When a 2D sheet of CrPS4 (space group C2/m, No. 12) (2-layer) is calculated with DFT-HSE06, the CBM depth below vacuum is 4.53 eV.
We ran DFT-PBEsol on the (010) surface of In2GaAs2Sb (space group Imm2) (12.9 Å film) and found that its CBM depth below vacuum is 4.05 eV.
When AlCaLaO4 (space group I4mm, No. 107) is calculated with DFT-r2SCAN, the a is 3.703 Å, the c-axis length is 12.33 Å, the mass density is 5.304 g cm⁻³, the mean nearest-neighbour distance is 2.056 Å and the minimum atomic pair distance r_min is 1.857 Å.
We ran SevenNet-0 (machine-learned potential) on I6LiNaO16 (space group P-4, No. 81) and found that its V/N is 16.6 Å3/atom.
We ran DFT-PBEsol on a 2D sheet of BiGaSb6Se4Te8 (remark: doubtful) and found that its CBM depth below vacuum is 4.67 eV.
When a neutral C-on-Si antisite in TaSiC2 (space group P3m1) (36-atom cell, from the pure elements) is calculated with vdW-DF-cx (remark: doubtful: it includes the strain energy of another functional's geometry), the ΔE_f is 4.17 eV.
When CdH2SnSr(11-20) surface (space group P3m1, No. 156) (14.2 Å thick layer) is calculated with PET-OMat-S (machine-learned potential), the surface formation energy is 0.39 J/m².
When MgO (space group P42/mnm, No. 136) is calculated with HSE06@PBE, the calculated widest DOS gap near the Fermi level E_F is 5.218 eV and the calculated occupied-unoccupied gap is 5.218 eV. Measurements on MgO (rocksalt, Fm-3m) find a band gap of 7.77 eV (300 K).
When HfO4Ti (space group Pmma, No. 51) is calculated with DFT-PBE, the calculated widest DOS gap near the Fermi level E_F is 3.729 eV and the calculated occupied-unoccupied gap is 3.729 eV. Measurements on HfO4Ti (orthorhombic, Pbcn) find an optical gap of 3.42 eV (film, as deposited, indirect allowed transition, XPS Hf:Ti 0.48:0.52, optical absorption).
We ran B3LYP on Cd3ZnS4 (space group P-43m) and found that its calculated widest DOS gap near the Fermi level E_F is 2.672 eV and its calculated occupied-unoccupied gap is 2.672 eV.
When cubic Br6K2Pt(111) surface (space group Fm-3m, No. 225) (5.8 Å thick layer) is calculated with DFT (LDA), the CBM depth below vacuum is 4.97 eV.
When Nb5O6Sb (space group I4/mmm, No. 139) is calculated with r²SCAN+rVV10 (remark: doubtful: the cell and its end members may not have kept one structure), the enthalpy of mixing ΔH_mix from the Pm-3m end members NbO and SbO is 66.58 meV atom⁻¹.
When Rh(001) surface (20.9 Å thick layer) is calculated with DFT-PBE, the near-Fermi-level density of states (DOS, window half-width ≈ 0.2 eV) is 1.377 states/eV per atom.
When S substituting for N (site 2 of 4) in MgZnSi2N4 (space group P21) (1 in 16) is calculated with DFT-r2SCAN, the energy of substitution is 3.89 eV.
We ran EAM (force field) on L12 AgCu3 and found that its bulk modulus B_0 is 146 GPa.
We ran DFT-r2SCAN on NTi and found that its near-Fermi-level density of states (DOS, window half-width ≈ 0.2 eV) is 0.407 states/eV per atom and its Fermi-surface average of v_F is 7.312 10⁵ m/s.
We ran DFT-PBE on a sheet of Zr2TiSe6 and found that its CBM depth below vacuum is 5.26 eV.
We ran LDA (VWN) on In2SeS (space group P-3m1) and found that its hole conductivity effective mass (directional harmonic mean) is 0.118 m0.
We ran DFT-PBE on neutral V_Mo in Cr2MoSi6 (space group C222, No. 21) (relative to the pure elements, supercell of 36 atoms) (remark: doubtful: it includes the strain energy of another functional's geometry) and found that its ΔE_f is 2.85 eV.
We ran SevenNet-0 (machine-learned potential) on FeGeSi (space group Ima2, No. 46) and found that its V/N is 13.4 Å3/atom.
We ran RPBE on the (001) surface of LiI (space group Fm-3m) (11.8 Å film) (remark: doubtful: it includes the strain energy of another functional's geometry) and found that its surface formation energy is 0.02 J/m².
We ran DFT-HSE06 on diamond cubic Si (space group Fd-3m) and found that its calculated min. direct gap is 3.331 eV. Experimentally, it has a smallest direct gap of 3.4 eV (300 K).
When B2 MoW(110) surface (space group Pm-3m, No. 221) (13.3 Å thick layer) is calculated with DFT-r2SCAN, the near-Fermi-level density of states (DOS, window half-width ≈ 0.2 eV) is 0.580 states/eV per atom.
When InPbPt5 (space group P4/mmm, No. 123) is calculated with DFT-r2SCAN, the near-Fermi-level density of states (DOS, window half-width ≈ 0.4 eV) is 0.453 states/eV per atom.
We ran HSE06@PBE on BiKMg(100) surface (space group P4/nmm, No. 129) (4.9 Å thick layer) and found that its CBM depth below vacuum is 2.12 eV.
We ran rev-vdW-DF2 on Ge3SSeTe(010) surface (space group Cm, No. 8) (6.0 Å thick layer) and found that its IP is 5.18 eV.
We ran DFT-PBEsol on ZrSb (space group P213) and found that its near-Fermi-level density of states (DOS, window half-width ≈ 0.4 eV) is 0.459 states/eV per atom.
When CaGeO2SnSr5 (space group Amm2, No. 38) is calculated with DFT-PBE (remark: doubtful: it includes the strain energy of another functional's geometry), the E_form is -1.45 eV per atom.
When the (111) surface of Be3Mn (space group Pm-3m) (11.2 Å film) is calculated with DFT (LDA), the magnetic moment per atom is 0.06 μB/atom.
We ran DFT-PBE on S2Sn(001) surface (space group Fd-3m, No. 227) (5.3 Å thick layer) and found that its IP is 5.94 eV. In the lab, S2Sn (2H polytype, hexagonal layered, P-3m1) shows an ionisation energy of 6.44 eV (single crystal, (001) face, 300 K, XPS valence band and secondary electron cut-off).
We ran DFT-PBE on a sheet of ZrPt2Se2S4 and found that its IP is 5.90 eV.
When Mg4N8Si3Sn (space group R3m, No. 160) is calculated with DFT-HSE06, the calculated band gap E_g is 2.04 eV.